DFT results

Crystal, Space group, Case, Functional, Remark, Result, expt.
BaS2, "Immm, no. 71", +1.2% biaxial strain in the (010) plane, HSE06, -, cell volume per atom 30.9 Å³/atom, unstrained BaS2 (C2/c): volume = 29.04 Å³/atom (diffraction)
HfWO4, "Cmmm, no. 65", -, MS2, -, DOS near EF (about ±0.2 eV) 0.754 states/eV per atom, -
LiMgPtAs, "F-43m, no. 216", -, rev-vdW-DF2, -, theoretical band gap 0.00 eV, -
MgCu2GeTe4, "I-42m, no. 121", +1.5% biaxial strain in the (001) plane, MACE-MPA-0 (machine-learned potential), -, elastic strain energy 1.966 meV per atom; avg. in-plane stress (+ = tension) 0.717 GPa, -
In2Al5As6Sb, "R3m, no. 160", -1.5% biaxial strain in the (0001) plane, MACE-MPA-0+D3(BJ) (machine-learned potential), -, wavenumber of the lowest-lying optical phonon at the Brillouin zone centre (negative if imaginary) 26.31 cm^-1, -
NiSi2, Pnnm, on the lattice of PtSi2, r2SCAN, -, ⟨dNN⟩ 2.383 Å; average of the 8 shortest interatomic distances from the Ni site 2.530 Å, -
PtZn2Cu4, I4/mmm, -, r2SCAN, -, DOS near EF (about ±0.2 eV) 0.192 states/eV per atom, -
SrMn2Cl6, "P-31m, no. 162", -, r2SCAN, -, hole conductivity effective mass (directional harmonic mean) 2.117 m_e, -
ordered Cs0.25Rb0.5K0.25F, "Imm2, no. 44", on the lattice of CsRb2AgF4, r2SCAN, -, ⟨dNN⟩ 2.555 Å; average of the 4 shortest interatomic distances from the K site 2.424 Å, -
Al2Se5, I4/m, -, r2SCAN, -, static dielectric constant κ 23.0, -
Mg2ZrS2O2, Cm, -, r2SCAN, -, "density 3.173 g/cm3; ⟨dNN⟩ 2.122 Å; a-axis length 12.93 Å; b-axis lattice constant 3.552 Å; unit cell dimension c 5.578 Å; ∠(a, c) of the conventional cell 105.4 deg", -
TaBTe, "R-3m, no. 166", -, r2SCAN+D3(BJ), -, DOS near EF (about ±0.2 eV) 0.152 states/eV per atom, -
Ti3Pt3Ge2C, "I-4m2, no. 119", -, PET-OMAD-S (machine-learned potential), without LO-TO splitting, highest-frequency Γ mode without LO–TO splitting 327 cm^-1, -
ordered Rb0.5K0.5CdP, "P-3m1, no. 164", -, optB88-vdW, -, theoretical direct band gap 0.294 eV, -
Hf2TiSiC4, "P3m1, no. 156", -, MACE-MPA-0+D3(BJ) (machine-learned potential), doubtful: it relaxed to a cell whose proportions differ from the given one's by over 8%, cell volume per atom 13.3 Å³/atom, -
Ba2PdCuP2, P-6m2, -, PET-OMat-S (machine-learned potential), without LO-TO splitting, highest-frequency Γ mode without LO–TO splitting 262 cm^-1, -